Calculated properties

r2SCAN+rVV10 gives the tetragonal ordered InAs0.5P0.5 (211) surface [I-42d] a surface energy per unit area of 0.89 J m-2. r2SCAN+U ΔSCF gives monoclinic Rb2SrTaO3N [Pc] a Ce³⁺ Stokes shift of 0.30 eV. G₀W₀@r2SCAN gives orthorhombic GeNb2Mo2S8 [Cmce] (start: r²SCAN) a lowest direct QP gap from one-shot GW starting from r2SCAN of 1.34 eV and a ΔE_g (direct minus fundamental, G0W0 from r²SCAN) of 0.37 eV. DFT-r2SCAN gives the (001) surface of BaSrGe [Pnma] a H adsorption energy (r2SCAN) of -0.33 eV, a NH2 adsorption energy using the regularized-restored SCAN (r²SCAN) functional of -0.95 eV and a r²SCAN adsorption energy difference ΔE_H − ΔE_NH2 of 0.62 eV. DFT-r2SCAN gives monoclinic OsSi2P4 [P21] a shear modulus of 105 GPa and a Young's modulus of 255 GPa. DFT-r2SCAN predicts that the (001) surface of Mo5ReSi2 [P4mm] (slab: large) has a H2O adsorption energy using the regularized-restored SCAN (r²SCAN) functional of -0.52 eV, a NH3 adsorption energy using the regularized-restored SCAN (r²SCAN) functional of -1.05 eV and a H2O adsorption energy minus NH3 adsorption energy with the r2SCAN meta-GGA functional of 0.53 eV. DFT-r2SCAN predicts that tetragonal CuAlO2 [I-4m2] has a bulk modulus B_0 of 133 GPa. Experimentally, CuAlO2 (R-3m) has a bulk modulus of 200 GPa (high-pressure X-ray diffraction). DFT-r2SCAN predicts that trigonal Ca6Sc2O9 [P-31m] has a shear modulus of 77 GPa and a Young's modulus of 189 GPa. DFT-r2SCAN predicts that orthorhombic NiRu2Al3 [Pmma] has a root-mean-square band velocity at E_F of 6.14 10⁵ m/s, an unscreened plasma frequency along a of 5.03 eV, an ω_p (E ∥ b) of 3.80 eV and a c-axis plasma energy ħω_p of 4.45 eV. DFT-r2SCAN predicts that the hexagonal SrAs2O6 (20-23) surface [P63/mcm] has a surface energy per unit area of 0.82 J m-2. DFT-r2SCAN gives MgAs2O5 [P-1] a mean atomic volume of 15.9 Å3/atom. r2SCAN+U gives trigonal GdCuMg2Mo6O16 [P3m1] (remark: the magnetic order is undecided) a magnetic moment of 0.27 Bohr magnetons per atom.